Simulation summary

NaV4O8 (Cm) by r2SCAN+U → shear elastic modulus 46 GPa, modulus of elasticity 120 GPa
Sr13Mn8O30 (P-1) by r2SCAN+U → average volume per atom 13.5 A^3/atom
Mn4FeSi3 (P-31m) by r2SCAN → largest local moment 3.22 μB, saturation magnetization 1.59 T, absolute spin polarisation at the Fermi level 30 %, min(E_non-FM) − EFM 105 meV per magnetic atom
β-Bi2Ti4O11 by G0W0 with spin-orbit coupling → theoretical energy gap 3.79 eV [expt.: Bi2Ti4O11 (monoclinic, C2/c): optical gap 3.24 eV (powder, UV-Vis diffuse reflectance)]
ordered Mg0.25Hg0.75S (I-42m) by r2SCAN → magnetic moment per atom 0.00 μ_B/atom
HfAu2 (I4/mmm), (211) surface by r2SCAN → surface energy σ 1.57 J/m2
MgZn2S3 (Imm2) by G0W0 with spin-orbit coupling → theoretical energy gap 4.09 eV
AgCuCdSiSe4 (I-4), elements: metals by r2SCAN+rVV10 → minimum site-exchange energy of two unlike atoms 0.12 eV
CaSb4Te7 (P-3m1), (0001)-oriented surface by r2SCAN+rVV10 → surface energy σ 0.16 J/m2
Li2Ti2Sb2O (I4/mmm), (001) surface by r2SCAN → work function φ 3.92 eV
Nb2Mo (I4/mmm), (103) surface by r2SCAN → surface energy σ 2.54 J/m2
CaNbO3 (Pnma), double counting: following, kelvin: 600 by r2SCAN+DMFT at 600 K, paramagnetic → Eg (DMFT, paramagnetic) 0.0 eV, DMFT mass enhancement 1/Z 1.35, maximum persistent local moment μ_loc (one Cartesian component, paramagnetic DMFT) 0.27 μB, maximum DMFT instantaneous local moment √⟨m_z²⟩ 1.48 μB
sigma-Ni2P2O7 by r2SCAN+U → largest local moment 1.74 μB, saturation magnetization 0.00 T, min(E_non-FM) − EFM -3 meV per magnetic atom
ordered AuIn0.5Al0.5Se2 (I-4) by r2SCAN+rVV10 → D_calc 6.93 g/cm³, energy relative to competing phases 121 meV per atom, cohesive energy Ec 3.53 eV/atom, D(EF) 0.00 per eV per atom
Zr3ZnN (Cmcm) by r2SCAN → formation energy from the elements -1.01 eV/atom
Sr15Cu8CoO24 (C2) by r2SCAN+U → magnetic moment per atom 0.02 μ_B/atom
CuAu-ordered InGaP2 (P-4m2) by r2SCAN+rVV10 → bulk modulus 79 GPa
Ga2Al2GeO8 (C2/m) by HSE06 → theoretical direct gap Eg^dir 5.03 eV
Mg2Ir5SiB2 (P4/mbm), interstitial H atom by r2SCAN → interstitial hydrogen binding energy -0.71 eV, volume change on inserting one H atom 3.0 Å³, change in total magnetization of the cell upon insertion of one H atom 0.00 μB
Be15CoS16 (I-43m) by r2SCAN → formation energy from the elements -1.17 eV/atom
BaGa4O7 (C2/c) by HSE06 → formation energy from the elements -2.18 eV/atom
SrCuP (P63/mmc), (10-12) surface by r2SCAN → surface energy σ 0.85 J/m2
Ba2SrTeO6 (R-3) by an estimate of Ce³⁺'s light (r2SCAN+U ΔSCF and a learned potential's force constants) → estimated ΔE_Stokes(Ce³⁺) 0.41 eV, estimated bandwidth of each component of the Ce³⁺ emission doublet at 300 K 287 meV
Sc2TaC3 (Immm), (114) surface by r2SCAN → work function φ 3.37 eV
UFeIr2 (P4/mmm), (001)-oriented surface by r2SCAN → surface energy σ 2.37 J/m2
Ca2Au3Sb (Pmm2) by r2SCAN → formation energy from the elements -0.79 eV/atom
BaAu2Sb2 (P21/m), (100) surface by r2SCAN+rVV10 → work function φ 4.03 eV
CaNb2O6 (Pmma) by HSE06 → formation energy from the elements -2.90 eV/atom [expt.: CaNb2O6 (Pbcn): formation enthalpy -2664 kJ/mol (powder, 298.15 K)]
2H-SnS2, (0001)-oriented surface by r2SCAN+rVV10 → VBM depth below vacuum 7.08 eV [expt.: SnS2 (P-3m1): ionisation energy 6.44 eV (single crystal, 300 K, slight surface contamination, possible band bending, XPS)]
BiAuO2 (P21/m) by HSE06 → theoretical energy gap 2.02 eV
BaGeTeO6 (P312), (2-1-12)-oriented surface by r2SCAN → surface energy σ 0.88 J/m2
Hf6Zr3N (Cmc21) by r2SCAN+rVV10 → shear elastic modulus 67 GPa, modulus of elasticity 170 GPa